Simulation summary

crystal  symmetry  system  functional  remark  result  expt.
Cd₂I₆Pb  No. 160  -  r2SCAN+D3(BJ)  -  hole mass (harmonic mean over directions) 1.251 m_e  -
AgLiTe  No. 62  -  LDA  doubtful  hole mass (harmonic mean over directions) 0.367 m_e  -
ordered K₁.₅Li₀.₅CrO₄  No. 164  -  PBE+U  doubtful  hole mass (harmonic mean over directions) 3.649 m_e  -
ordered CdSn₀.₅Si₀.₅O₃  No. 146  keeping the Mg₂SnSiO₆ lattice  r2SCAN+D3(BJ)  doubtful  hole mass (harmonic mean over directions) 1.765 m_e  -
orthorhombic CaH₂  -  -  PBE  -  hole mass (harmonic mean over directions) 1.823 m_e  -
monoclinic InSe  C2/m  +3.6% biaxial strain in the (001) plane, other dimensions held  PBE+D3(BJ)  -  hole mass (harmonic mean over directions) 0.251 m_e; energy relative to the unstrained cell 23.65 meV/atom; mean in-plane stress, positive in tension 3.750 GPa  unstrained InSe (gamma-rhombohedral, R3m): hole mass 0.17 m_e (along c, quoted measured value from earlier work)
AlLa₂O₆Y  No. 156  -  WC  -  hole mass (harmonic mean over directions) 4.002 m_e  -
Cs₂I₂Ni₃P₂  No. 42  under an applied pressure of 0.5 GPa  PBEsol  doubtful  hole mass (harmonic mean over directions) 3.917 m_e  -
NaBiTi2O6  P4mm  at 4 GPa  GLLB-SC  -  hole mass (harmonic mean over directions) 0.583 m_e  -
BN  No. 194  -  LDA  doubtful  hole mass (harmonic mean over directions) 1.093 m_e  -
CsPt₂Se₃  No. 166  +2% equibiaxial strain in (101̄0), other strain components zero  LDA  -  hole mass (harmonic mean over directions) 0.865 m_e; energy relative to the unstrained cell 4.580 meV/atom; mean in-plane stress, positive in tension 1.359 GPa  -
Cs₂F₆Ti  No. 164  -  PBE  doubtful  hole mass (harmonic mean over directions) 4.054 m_e  -
O₄SiTi  No. 12  uniaxial [010] strain of +3%  PBEsol  -  hole mass (harmonic mean over directions) 1.986 m_e; energy relative to the unstrained cell 8.002 meV/atom; uniaxial stress, positive in tension 8.868 GPa  -
InO₆Sr₂V  No. 225  -  PBEsol  doubtful  hole mass (harmonic mean over directions) 1.169 m_e  -
B2HfO5  P21/c  +2.25% shear strain between [001] and [010]  PBE  doubtful  hole mass (harmonic mean over directions) 4.059 m_e  -
ordered In₀.₅Ga₀.₅S  No. 187  +1% isotropic strain within the (0001) plane  PBE+rVV10L  -  hole mass (harmonic mean over directions) 0.308 m_e  -